Simulation summary

- Cu₃NiCo₄ (R-3m), P = 5 GPa: PBEsol+DMFT largest lasting moment of a d shell in the paramagnet 0.879 μB, largest instantaneous moment of a d shell 1.607 μB, mass enhancement of the quasiparticles 2.334
- C₅H₆N₂O₅ (P-1): r²SCAN+D3(BJ) (remark: doubtful: the cell isn't fully relaxed) mean electron mass 6.13 electron masses
- MnIr2Zn (P4/mmm): PBEsol+DMFT (remark: not the ground state) largest lasting moment of a d shell in the paramagnet 1.388 μB, largest instantaneous moment of a d shell 2.399 μB, mass enhancement of the quasiparticles 2.393
- MgCd4S3Te2 (R3m), +3% uniaxial strain along [0001], other dimensions held: HSE06 mean distance to the nearest neighbour 2.643 Å, shortest distance from S to its first shell of neighbours 2.575 Å, longest distance from S to its first shell of neighbours 2.630 Å
- Fe14AlSn (Cmmm): CHGNet 0.3.0 (machine-learned potential) volume 12.2 Å³ per atom
- Pd2Si (P-62m), -2% biaxial strain in the (11-20) plane: r2SCAN lattice constant a 6.425 Å, lattice constant c 3.431 Å, density 9.548 g/cm³, mean distance to the nearest neighbour 2.448 Å, shortest distance from Pd to its first shell of neighbours 2.397 Å, longest distance from Pd to its first shell of neighbours 2.849 Å [observed: unstrained Pd2Si (Fe2P type, P-62m): a = 6.493 Å; unstrained Pd2Si (P-62m): density = 9.59 g/cm³]
- Pt₃W₂ (I4/mmm): PBEsol density of states within about 0.2 eV of the Fermi level 0.770 states/eV per atom
- ordered Rb₀.₈Cs₀.₂I (Immm): PBEsol (remark: without LO-TO splitting) top optical phonon 85 cm⁻¹
- HfGaAlMgO₆ (R3): r²SCAN+rVV10 volume 10.0 Å³ per atom
- tetrafluorosilane (C2/c), (001)-plane biaxial strain: +2%: r²SCAN+D3(BJ) mean electron mass 0.63 electron masses
- In3Ga4BSb8 (P3m1): PET-OMAD-S (machine-learned potential) shear modulus (Hill average) 22.67 GPa, Young's modulus (Hill average) 58.71 GPa, elastic constant C11 75.10 GPa, elastic constant C12 34.42 GPa, elastic constant C13 26.83 GPa, elastic constant C33 104.8 GPa
- Pd₃TiSiGe (P-6m2): RPA@r²SCAN energy of formation -0.45 eV per atom
- RhBa₃C₃N₃ (P6₃/m): HSE06 computed band gap 0.99 eV
- lithium niobite (LiNbO₂), uniaxial strain ∥ [1-100]: +3%, transverse dimensions constant: r2SCAN mean electron mass 1.21 electron masses
- Zn₄K₂Cs₂Sb₃P (Cm), +2.4% strain applied along the [001] axis: PBEsol volume 31.5 Å³ per atom
- Ta₂Se₃ (P2₁/m), uniaxial strain ∥ [100]: +1.5%, transverse dimensions constant: OFR2 density of states within about 0.2 eV of the Fermi level 0.428 states/eV per atom
- In₃S₄ (Fd-3m), +1% strain applied along the [001] axis: PBEsol density of states within about 0.4 eV of the Fermi level 0.327 states/eV per atom, energy relative to the unstrained cell 0.164 meV/atom, uniaxial stress, positive in tension 0.262 GPa
- Co₂InAsP (Fmm2): PBEsol energy of formation -0.20 eV per atom
- tetragonal pentamolybdenum trisilicide, P = 4 GPa: PET-OMat-S (machine-learned potential) volume 14.2 Å³ per atom [observed: Mo5Si3 (I4/mcm) at ambient pressure: volume = 14.17 Å³/atom (diffraction)]
- ordered In₄.₅Ga₀.₅Pb (P4/mmm), (010)-plane biaxial strain: +0.5%: r2SCAN density of states within about 0.4 eV of the Fermi level 0.465 states/eV per atom
- In3CdBi (P21/m): HSE06 volume 27.2 Å³ per atom
- ZrLuN₂ (P4/mmm): r²SCAN+rVV10 density of states within about 0.2 eV of the Fermi level 0.211 states/eV per atom, mean Fermi velocity 9.406 10⁵ m/s
- In₃AuSb₂Te₂ (P-4m2): SCAN+rVV10 volume 33.2 Å³ per atom
- In₃AsS₃ (Cm): MACE-MPA-0 (machine-learned potential) volume 29.0 Å³ per atom